DFT results

With PBEsol, we obtain for the (100) surface of CsCNS in Pnma (12.3 Å film) an ionization energy of 5.56 eV.
With LDA, we obtain for the Ba2HfO4 (001) surface in I4/mmm (film thickness 13.6 Å) (remark: doubtful) a theoretical smallest direct gap of 3.439 eV.
With PBE, we obtain for the CuAlNCl (11-20) surface in P3m1 (film thickness 8.1 Å) an electron affinity of 3.93 eV.
Calculations on the (001) surface of alpha-cristobalite SiO2 in P43212 (5.3 Å film) with PBE (remark: doubtful: it includes the strain energy of another functional's geometry) yield a surface energy of 1.92 J/m². In experiments on SiO2 (amorphous), the mean surface energy is 0.27 J/m² (surface enthalpy).
Calculations on GaS in P63mc with LDA yield a volume of 20.6 Å³ per atom. Measurements on GaS (P63/mmc) find a volume of 21.57 Å³/atom (diffraction).
Calculations on the alumina (11-20) surface in R3m (film thickness 7.5 Å) with r²SCAN yield a surface energy of 1.74 J/m². As measured, Al2O3 (phase not stated) has a mean surface energy of 0.9 J/m².
With LDA, we obtain for a 2D form of lead(II) oxide in Pmn21 (thickness of 2 layers) (remark: doubtful) an electron effective mass of 0.29 electron masses.
With vdW-DF-cx, we obtain for GaBNSb in Pmn21 (remark: doubtful: it includes the strain energy of another functional's geometry) a formation energy of -0.07 eV per atom.